formula; symmetry; case; functional; remark; result; experimental value
NaBrF2; R-3m; lattice parameters set to NaIF2 values; DFT-PBEsol; -; "mean nearest-neighbour (NN) spacing 2.056 Å; mean distance between the bromine site and the 2 closest atoms 1.985 Å"; -
Li2CuO2; C2/c; uniaxial strain ∥ [100]: -1.5%, transverse dimensions constant; DFT (LDA); doubtful; σ (uniaxial, tension positive) -2.436 GPa; -
PbSi5N8; R-3m; -; DFT-PBEsol; doubtful; "average high-frequency dielectric constant 6.320; static refractive index n(0) averaged over directions 2.514"; -
SnZrO3; Pm-3m; -; DFT-PBE; -; calculated band-gap energy 1.78 eV; -
Ti3Ni4; R-3; [11-20]–[1-100] shear strain: +2.25%; PET-OMAD-S (machine-learned potential); -; "total energy per atom referenced to zero strain 0.786 meV/atom; shearing stress 0.888 GPa"; -
HfTiO4; R-3m; -; vdW-DF; -; calculated band-gap energy 1.58 eV; HfTiO4 (orthorhombic, Pbcn): optical gap 3.42 eV (film, annealed, indirect allowed transition, XPS Hf:Ti 0.38:0.62, optical absorption)
Rb4CuSbBr3; P-6m2; -; PET-OMat-S (machine-learned potential); -; formation energy per atom -1.11 eV/atom; -
Na2CO3; C2/m; -1.2% biaxial strain in the (001) plane; MACE-MPA-0 (machine-learned potential); -; "total energy per atom referenced to zero strain 1.213 meV/atom; mean in-plane normal stress in the tension-positive convention -1.345 GPa"; -
Y2Sc3N5; C2/m; -1.6% uniaxial strain along [100]; DFT-PBEsol; -; "longest N–neighbour distance in the first coordination sphere 2.397 Å; mean transverse normal strain 0.338 %"; -
Ga4PAs2Sb; Pm; biaxially strained by -3.6% in the (001) plane; GFN1-xTB (tight binding); -; atomic volume 23.7 Å^3/atom; -
Na2LiS3; Amm2; biaxially strained by +2% in the (001) plane; DFT (r2SCAN); -; calculated minimum direct band gap 1.937 eV; -
PdMoTe4; P-3m1; P = 1 GPa; rev-vdW-DF2; -; volumetric strain -1.968 %; -
LiHfZr2; Pmm2; uniaxial strain ∥ [001]: +1.5%, transverse dimensions constant; DFT-PBEsol; -; "mean nearest-neighbour (NN) spacing 3.015 Å; minimum distance from Li to its nearest neighbors 3.015 Å; longest Li–neighbour distance in the first coordination sphere 3.255 Å"; -
BaSr2Ge3O9; P4/mmm; lattice parameters set to BaSr2Sn3O9 values; DFT (r2SCAN); -; N(E) within ~0.4 eV of EF 0.302 states/eV per atom; -
CoAg; R-3m; no spin; WC; doubtful; N(E) within ~0.4 eV of EF 1.926 states/eV per atom; -
CoFe; Amm2; biaxially strained by +2.4% in the (100) plane; DFT-PBEsol; doubtful; total energy per atom referenced to zero strain 14.86 meV/atom; -
BaSn2; P-3m1; -; DFT-PBEsol; -; "elastic constant C44 29.64 GPa; VRH Poisson's ratio 0.277; longitudinal wave velocity of the polycrystalline aggregate 3.221 km/s; transverse acoustic velocity vT in polycrystalline form 1.790 km/s; Debye temperature from elastic constants 182.1 K"; -
Ba2Au3Sb3O8; R32; -; DFT-PBE; -; "cell length a 9.066 Å; unit cell dimension c 11.23 Å; ρ 8.469 g/cm³; mean nearest-neighbour (NN) spacing 2.268 Å"; -
Cd2Zn3O5; I-4m2; -; DFT-PBE; -; atomic volume 14.1 Å^3/atom; -
Si5GeN8; Pm; uniaxial strain ∥ [100]: +3%; DFT-PBEsol; -; atomic volume 11.0 Å^3/atom; -
InAu2Sb3; Imm2; -; PET-MAD-S 1.6 (machine-learned potential); -; "shear modulus (VRH average) 12.08 GPa; VRH-averaged elastic modulus E 33.99 GPa"; -
CdZnTe2; P3m1; biaxially strained by -0.8% in the (0001) plane; PET-OMat-S (machine-learned potential); without LO-TO splitting; highest optical phonon frequency at Γ 167 cm⁻¹; -
Cd3HgTe4; Cm; +2% equibiaxial strain in (100), other strain components zero; DFT-PBEsol; -; "mean nearest-neighbour (NN) spacing 2.841 Å; minimum distance from Te to its nearest neighbors 2.839 Å; longest Te–neighbour distance in the first coordination sphere 2.862 Å"; -
MgGeN2; P3m1; biaxially strained by +1% in the (0001) plane; GW (G₀W₀@PBE); -; calculated band-gap energy 0.84 eV; MgGeN2 (Pna21): band gap 4.28 eV (film, optical transmittance)